Calculated properties

r2SCAN meta-GGA run on Mo3Se3I in R-3 finished: calculated bandgap energy = 0.00 eV
r2SCAN meta-GGA run on In2Mo5O10 in No. 2 finished: calculated bandgap energy = 0.42 eV
r2SCAN meta-GGA run on ZnGa35N36 in No. 156 finished: calculated bandgap energy = 0.00 eV
HSE06 hybrid DFT run on Cs2Th2Se5 in No. 36 finished: calculated bandgap energy = 2.88 eV
r²SCANh run on Ba24UMo7O48 in P-1 finished: calculated bandgap energy = 3.42 eV
HSE06 hybrid DFT run on W2Te3Se in Cmce finished: calculated bandgap energy = 1.26 eV
HSE06+D3 run on Mg3RuI8 in No. 10 finished: calculated bandgap energy = 2.76 eV
r²SCAN+rVV10 run on chalcopyrite ZnSnAs2 finished: calculated bandgap energy = 0.38 eV [experiment: band gap 0.73 eV (chalcopyrite, at Γ)]
HSE06 hybrid DFT run on BaLuAgSe3 in Cmcm finished: calculated bandgap energy = 2.09 eV
r²SCAN+rVV10 run on NaCaSnON in No. 186 finished: calculated bandgap energy = 2.11 eV
DFT (PBEsol) run on Y3Sb in No. 86 finished: calculated bandgap energy = 0.00 eV
HSE06+D3 run on Mg5TeSe3S in No. 160 finished: calculated bandgap energy = 1.08 eV
HSE06 hybrid DFT run on rhombohedral LaAlO3 finished: calculated bandgap energy = 5.31 eV [experiment: band gap 5.6 eV (perovskite)]
HSEsol run on BaCd18Zn17Se36 in No. 115 finished: calculated bandgap energy = 1.76 eV
G0W0 with spin-orbit coupling run on Hg2Al4SnSiAs8 in No. 5 finished: calculated bandgap energy = 1.47 eV
HSE06 hybrid DFT run on La2TeO6 in P21 finished: calculated bandgap energy = 4.86 eV [experiment: La2TeO6 (P212121): optical gap 4.3 eV (roughly, at an unstated temperature, from a diffuse-reflectance Tauc plot, on a powder)]